DFT results

With DFT-PBE, we obtain for the (010) surface of TiTaSi4 [Amm2] (3.5 Å film) (remark: doubtful: it includes the strain energy of another functional's geometry) a surface energy of 2.0 J/m².
With DFT-PBE, we obtain for a (112̄0)-oriented trigonal Cd₃S₂Se surface [P3m1] (8.5 Å thick film) a mean distance to the nearest neighbour of 2.525 Å, a distance between the film's outermost nuclei of 7.051 Å and a shortest distance between two atoms of 2.484 Å.
Calculations on a (010)-oriented orthorhombic NTiZr surface [Cmmm] (11.5 Å thick film) with DFT (LDA) yield a density of states within about 0.2 eV of the Fermi level of 0.905 states/eV per atom.
Calculations on CsCl-type RuSc with MACE-MPA-0 (machine-learned potential) yield a volume of 17 Å³ per atom. Experiment gives it a volume of 16.43 Å³/atom (diffraction).